Experiment gives unstrained MoWS4 (alloy, P63/mmc) a band gap of 1.4 eV (photoluminescence at ambient conditions). With PBE+D3(BJ), we obtain for monoclinic MoWS4 [C2/m] (+0.5% biaxial strain in the (100) plane) a calculated band gap of 0.81 eV.
As measured, Ca2Si (Pnma) has a band gap of 0.9 eV (298 K, from conductivity slope or optical absorption edge, not stated which). Calculations on antifluorite Ca2Si with GW (G0W0@PBE) yield a calculated band gap of 1.15 eV.
Calculations on ZrWSi2 [Pmmm] with vdW-DF-cx yield a calculated band gap of 0.00 eV.
With rVV10, we obtain for ScB3P4 [Amm2] (on the lattice of AlB3P4) a calculated band gap of 0.00 eV.
With LDA, we obtain for rhombohedral Ge2Si3 [R-3m] a calculated band gap of 0.35 eV.
Calculations on orthorhombic GeSi2 [Imma] (at 1.5 GPa) with GW (G0W0@PBEsol) yield a calculated band gap of 0.90 eV.
With PBE, we obtain for trigonal Pb2Ge5Si5 [P3m1] (+0.8% biaxial strain in the (0001) plane) a calculated band gap of 0.00 eV.
As measured, Ba2ZrTiO6 (alloy, Pm-3m) at ambient pressure has a band gap of 3.3 eV (diffuse reflectance). With LDA, we obtain for Ba2ZrTiO6 [Fm-3m] (at 20 GPa) a calculated band gap of 2.60 eV.
Measurements on unstrained Ga0.5In0.5Sb (alloy, F-43m) find a band gap of 0.43 eV. With PBEsol, we obtain for CuAu-ordered InGaSb2 (+2% uniaxial strain along [110]) a calculated band gap of 0.00 eV.
Calculations on monoclinic SbAl2PAs2 [Cm] with HSE06@PBE yield a calculated band gap of 0.56 eV.
Calculations on monoclinic In2GaAlS6 [Cm] with HSE06@PBE yield a calculated band gap of 2.27 eV.
In experiments on ZnTe (cubic, F-43m), the band gap is 2.2 eV (298 K). With HSEsol, we obtain for hexagonal ZnTe [P6_3mc] a calculated band gap of 2.16 eV.
Calculations on a sheet of NbReS4 with HSE06@PBE yield a calculated band gap of 1.69 eV.
With HSE06@PBE, we obtain for orthorhombic NaAuClI [Pmm2] a calculated band gap of 1.80 eV.
In experiments on BP (F-43m), the band gap is 2.1 eV. Calculations on c-BP with GW (G0W0@PBE) yield a calculated band gap of 1.91 eV.
Calculations on rhombohedral PbCdSe2 [R-3m] (at 1 GPa) with PBEsol yield a calculated band gap of 0.25 eV.
Calculations on monoclinic HfSi2N4 [Cc] with HSE06@PBE yield a calculated band gap of 3.14 eV.
With LDA, we obtain for tetragonal Zr2CN [P4/mmm] (at 8 GPa) a calculated band gap of 0.00 eV.
With SCAN, we obtain for cubic YF3 [Pm-3m] a calculated band gap of 7.89 eV.
Calculations on Al2B4N5P [Cm] (at 1 GPa) with LDA yield a calculated band gap of 0.00 eV.
In the lab, La2O3 (P-3m1) shows a band gap of 5.4 eV (single crystal, optical absorption edge). Calculations on orthorhombic La2O3 [Pbcn] with HSE06@PBE yield a calculated band gap of 5.74 eV.
Calculations on tetragonal AgCd2CCl [P4/mmm] (+1.5% shear strain between [100] and [001]) with B3LYP yield a calculated band gap of 1.91 eV.
With PBE, we obtain for tetragonal PbTi2SnO6 [P4/mmm] a calculated band gap of 1.27 eV.
With HSEsol, we obtain for tetragonal InBiO2 [P4mm] a calculated band gap of 0.68 eV.
Calculations on tetragonal Mn3IrN [P-4m2] with PBE yield a calculated band gap of 0.00 eV.
With HSE03, we obtain for cubic KLaHfTiO6 [F-43m] (at 2 GPa) a calculated band gap of 3.61 eV.
As measured, ThNi5 (P6/mmm) has a band gap of 0 eV (Haucke compound, a metal, no gap). With r²SCAN, we obtain for hexagonal ThNi5 [P6/mmm] a calculated band gap of 0.00 eV.
With HSE06@PBE, we obtain for orthorhombic SnGeS2 [Pmn2_1] a calculated band gap of 1.25 eV.
As measured, SrTiO3 (perovskite) has a band gap of 3.2 eV (n-type anode, band-gap light photon energy). With LDA, we obtain for rhombohedral SrTiO3 [R3m] a calculated band gap of 1.88 eV.
Calculations on GaAlSbBi [P3m1] (+1.5% biaxial strain in the (0001) plane) with r2SCAN+D3(BJ) yield a calculated band gap of 0.00 eV.
Calculations on CdZnO2 [Pmn21] with PBE0@PBE yield a calculated band gap of 2.17 eV.
Experimentally, unstrained HfO2 (monoclinic, P21/c) has a band gap of 6.0 eV (approximate). With GW (G0W0@PBE), we obtain for HfO2 [P42/nmc] (-2% biaxial strain in the (001) plane) a calculated band gap of 6.32 eV.